DFT results

When Be4B (P4/nmm) is measured, a = 3.365, c = 7.05 Å (tetragonal). We ran RPBE on Be4B (tetraberyllium boride) [P4/nmm, tetragonal] and found that its lattice parameter a is 3.374 Å and its unit-cell parameter c is 7.059 Å.
As measured, Hg3Se2Br2 (C2/m) has a = 17.529, b = 9.408, c = 9.775 Å (on the paper's own axes). When Hg3Se2Br2 [C2/m, monoclinic] is calculated with r2SCAN+rVV10, the lattice parameter a is 17.515 Å, the lattice parameter b is 9.339 Å, the unit-cell parameter c is 9.889 Å and the angle β between lattice vectors a and c is 90.53 degrees.
Measurements on Sm2Ti2O5S2 (I4/mmm) find a = 3.819, c = 22.964 Å (diffraction). We ran HSE06+D3 on Sm2Ti2O5S2 [I4/mmm, tetragonal] and found that its lattice parameter a is 3.775 Å and its unit-cell parameter c is 22.775 Å.
As measured, BaF2 (Fm-3m) has a = 6.2 Å (298 K). We ran revPBE on cubic barium fluoride [Fm-3m, cubic] and found that its lattice parameter a is 6.331 Å.
When CaSiN2 (Pbca) is measured, a = 5.123, b = 10.207, c = 14.823 Å (150 K, diffraction, on the paper's own axes). We ran r2SCAN-L on α-calcium silicon nitride and found that its lattice parameter a is 5.110 Å, its lattice parameter b is 10.172 Å and its unit-cell parameter c is 14.788 Å.
Experimentally, Cd4P2I3 (Pbca) has a = 12.654, b = 12.89, c = 12.725 Å (diffraction, on the paper's own axes). When Cd4P2I3 [Pbca, orthorhombic] is calculated with HSE06, the lattice parameter a is 12.725 Å, the lattice parameter b is 13.107 Å and the unit-cell parameter c is 12.819 Å.
Measurements on LaCu2 (P6/mmm) find a = 4.346, c = 3.82 Å (300 K, powder X-ray diffraction). When LaCu2 [P6/mmm, hexagonal] is calculated with HSEsol, the lattice parameter a is 4.309 Å and the unit-cell parameter c is 3.799 Å.
Experiment gives Cs (Im-3m) a = 6.076 Å (bcc). When cesium-I is calculated with r2SCAN, the lattice parameter a is 6.275 Å.